Calculated properties

chalcopyrite AgGaS2 (No. 122) by rVV10 (remark: without LO-TO splitting) -> maximum zone-center phonon frequency (no LO-TO splitting) 333 cm^-1; vs observed: highest zone-centre phonon 368.3 cm⁻¹ (E(TO) mode)
cubic pyrochlore AgSbO3, structure relaxed at the r²SCAN level by an optimally tuned hybrid with spin-orbit coupling -> theoretical bandgap 3.73 eV; vs observed: band gap 2.3 eV (powder, spectroscopic ellipsometry)
C15 ZrMo2 (Fd-3m) by r2SCAN+rVV10 -> elastic stiffness coefficient c33 271 GPa, elastic stiffness coefficient c44 68.1 GPa, elastic stiffness coefficient c66 68.1 GPa
CdI2-type VCl2 by revTPSS (remark: it relaxed far from the starting structure) -> spin moment per V atom 2.32 μ_B
spinel FeCr2O4 by r2SCAN+U -> average volume per atom 10.6 Å³ per atom; vs observed: volume 10.50 Å³/atom (diffraction)
EuZn2P2 (No. 164) by HSE06+D3 -> theoretical bandgap 0.49 eV
dimorphite (As4S3) (No. 62) by r2SCAN0 -> effective isotropic shear modulus μ 2.96 GPa, effective isotropic Young modulus Y 7.50 GPa, isotropic Poisson ratio ν 0.268, elastic stiffness coefficient c11 10.1 GPa, elastic stiffness coefficient c12 3.6 GPa, elastic stiffness coefficient c13 4.2 GPa
zinc-blende ZnTe by PBE0 -> theoretical direct gap Eg^dir 2.77 eV; vs observed: band gap 2.2 eV (approximate)
Pb3Bi2S6 (Cmcm) by optB88-vdW -> theoretical bandgap 0.76 eV
6H-perovskite Ba3ZnSb2O9 by PBE0 (remark: of the electrons alone, at long wavelengths) -> n 1.93, linear birefringence 0.0315
LiSrAlF6 (LiSAF) by r2SCAN -> heat of formation -3.87 eV atom⁻¹
Zn2MoO4(SeO3) (No. 4) by revTPSS -> average volume per atom 14.1 Å³ per atom; vs observed: volume 13.87 Å³/atom (293 K, diffraction)
chalcopyrite CuGaTe2 by r2SCAN+D4 -> elastic stiffness coefficient c33 81.1 GPa, elastic stiffness coefficient c44 38.2 GPa, elastic stiffness coefficient c66 38.6 GPa
ReO3-type ScF3 by RPBE -> bulk elastic modulus 82 GPa; vs observed: bulk modulus 61 GPa (290 K, neutron powder diffraction)
orthorhombic SrZrO3 (No. 62) by r2SCANh -> theoretical bandgap 5.16 eV
Na2Be4(B2O5)(BO3)2 (No. 1) by HSEsol -> average volume per atom 9.4 Å³ per atom